Computed values

## Rb₂YPuS₄ (space group P2/m, No. 10)
r2SCAN+rVV10 results
electron DOS effective mass: 7.6 m_e
conduction band effective density of states Nc at room temperature: 5.2e+20 cm⁻³
energy of the next same-spin conduction band above the lowest conduction band: 0.17 eV
energy separation to the opposite-spin conduction band minimum: 0.64 eV
mh*: 1.3 m_e
hole DOS mass mdh: 1.2 m_e

## Yb₅Fe₄Al₁₇Si₆ (space group P4/mmm, No. 123)
r²SCAN results
atomic volume: 16 Å3/atom
measured: volume 16.50 Å³/atom (296 K, diffraction)

## FeNiAs (space group Pm, No. 6)
r²SCAN results
DOS at the Fermi level: 0.29 per eV per atom

## C₅H₈NO₄Tl (space group P2₁, No. 4)
r2SCAN+rVV10 results
elastic stiffness C46: 0.2 GPa

## LaTaN₂ (space group R3̄m, No. 166)
r²SCAN results
main component Vzz of the EFG tensor at La: -25.4 ×10²¹ V/m²
η of the EFG at La: 0.00
La quadrupolar coupling magnitude: 126 MHz
highest zero-field quadrupole resonance frequency of the La nuclei: 27.1 MHz
main component Vzz of the EFG tensor at Ta: 0.25 ×10²¹ V/m²
η of the EFG at Ta: 0.00

## SrRh₂GeSi (space group I4mm, No. 107)
HSE results
theoretical Eg: 0.0 eV

## La2Pd3CuSb4 (space group P-4m2)
r²SCAN results
avg. Im ε_inter for λ from 800 to 2500 nm: 28

## KTl₂ZnF₅ (space group Immm, No. 71)
r²SCAN results
energy separation ΔE to the next valence band: 0.14 eV

## Cs₃CaCu₂F₉ (space group C2, No. 5)
r2SCAN+U results
total magnetic moment per atom: 0.0 μ_B/atom

## Cu₄Au₃Ga₄ (space group P1, No. 1)
r²SCAN results
average partial charge on copper by Bader partitioning: 0.13 e
average partial charge on gold by Bader partitioning: -0.66 e
average partial charge on gallium by Bader partitioning: 0.36 e

## Sr₆FeRu₂O₁₂ (space group C2/m, No. 12)
r2SCAN+U results
volume scaling exponent of the magnetic moment: 0.04
bulk modulus: 132 GPa

## Y2NbIr4Ga3 (space group P-4m2)
r²SCAN results
resistivity–mean free path product along the worst axis: 27.3 ×10⁻¹⁶ Ω m²

## ScHf₅N₅ (space group C2/m, No. 12)
r²SCAN results
DOS(EF) (with SOC): 0.35 per eV per atom
E_coh (SOC): 7.09 eV atom⁻¹

## GdCr₂Al₂₀ (space group Fd3̄m, No. 227), recoil-free γ-ray resonance absorption by gadolinium-155
r²SCAN results
Gd isomer shift relative to the SmPd₃ source: 0.55 mm/s
Gd quadrupole coupling constant: 0.00 mm/s

## Ag₂InGa (space group R3̄m, No. 166)
r²SCAN results
interband part of Im ε(ω) at a photon energy of 3 eV: 6.5
interband part of Im ε(ω) at a photon energy of 5 eV: 3.4

## Y₃Co₃Ga₈ (space group Immm, No. 71)
r²SCAN results
Co–Ga nearest-neighbor distance: 2.52 angstrom
Y–Co nearest-neighbor distance: 2.91 angstrom
Y–Ga nearest-neighbor distance: 2.98 angstrom

## La2GdB10O19 (space group C2)
r²SCAN results
NV (300 K): 8.8e+20 cm⁻³

## Co₂B (dicobalt boride) (space group I4/mcm, No. 140)
r²SCAN results
average Bader volume of Co: 9.4 Å3
average Bader volume of B: 7.0 Å3

## TbH3 (space group P-3c1)
r²SCAN results
average partial charge on terbium by Bader partitioning: 1.88 e
average partial charge on hydrogen by Bader partitioning: -0.63 e

## LuIrSi (space group Pnma, No. 62)
r²SCAN results
number of 5d electrons per lutetium atom in filled states: 2.3
centroid of the occupied Lu 5d PDOS (EF = 0): -3.19 eV
number of 4f electrons per lutetium atom in filled states: 14
centroid of the occupied Lu 4f PDOS (EF = 0): -4.54 eV
number of 5d electrons per iridium atom in filled states: 8.0
centroid of the occupied Ir 5d PDOS (EF = 0): -3.35 eV

## Y₁₀NiSb₅ (space group Pmc2₁, No. 26)
r2SCAN+rVV10 results
average Bader volume of Y: 19.5 Å3
average Bader volume of Ni: 33.7 Å3
average Bader volume of Sb: 41.5 Å3

## Tl₃TeO₃F₃ (space group R3m, No. 160)
r²SCAN results
hole effective mass in the ab plane: 7.6 m_e
m*h,∥c: 7.2 m_e

## BaSnTe₃ (space group C2/m, No. 12)
r2SCAN+rVV10 results
effective mass of holes at an angle of 4° to [101]: 0.37 m_e
b-axis hole effective mass: 0.95 m_e
hole effective mass at 24 degrees from the crystallographic c direction: 1.0 m_e

## Ba3SrP2N6 (space group P-3m1)
r²SCAN results
hole effective mass in the ab plane: 0.71 m_e
m*h,∥c: 10 m_e

## TiCrCo (space group Amm2, No. 38)
r²SCAN results
3d-projected local density of states at the Fermi level per eV per titanium atom: 0.75
3d-projected local density of states at the Fermi level per eV per chromium atom: 0.73
3d-projected local density of states at the Fermi level per eV per cobalt atom: 0.93

## SmNi₂B₂ (space group C2/c, No. 15)
r²SCAN results
bulk modulus: 169 GPa

## YbPtGe2 (space group Immm)
r²SCAN results
atomic volume: 19 Å3/atom

## CaZrSe₃ (calcium zirconium selenide) (space group P6₃/mmc, No. 194)
r2SCAN+rVV10 results
main component Vzz of the EFG tensor at Ca: 1.37 ×10²¹ V/m²
η of the EFG at Ca: 0.00
Ca quadrupolar coupling magnitude: 1.35 MHz
highest zero-field quadrupole resonance frequency of the Ca nuclei: 0.290 MHz
main component Vzz of the EFG tensor at Zr: -6.14 ×10²¹ V/m²
η of the EFG at Zr: 0.00

## Ti₃SeCl₇ (space group P3, No. 143)
r2SCAN+U+rVV10 results
electron DOS effective mass: 11 m_e
conduction band effective density of states Nc at room temperature: 9.1e+20 cm⁻³
energy of the next same-spin conduction band above the lowest conduction band: 0.00 eV
energy separation to the opposite-spin conduction band minimum: 0.36 eV
mh*: 7.0 m_e
hole DOS mass mdh: 11 m_e

## Ni₅RhPt₄ (space group P4/mmm, No. 123)
r²SCAN results
bulk modulus: 234 GPa

## KBe₄P₃ (space group P4/mmm, No. 123)
r2SCAN+SOC results
spin-orbit-induced spin splitting in the valence band: 0.00 meV
linear spin-splitting coefficient for holes: 0.00 eV Å
conduction band spin-splitting energy: 0.00 meV
CB spin-splitting coefficient α: 0.00 eV Å

## C10H6N4O4 (space group P21/c)
r2SCAN+rVV10 results
ΔHf: 0.0 eV atom⁻¹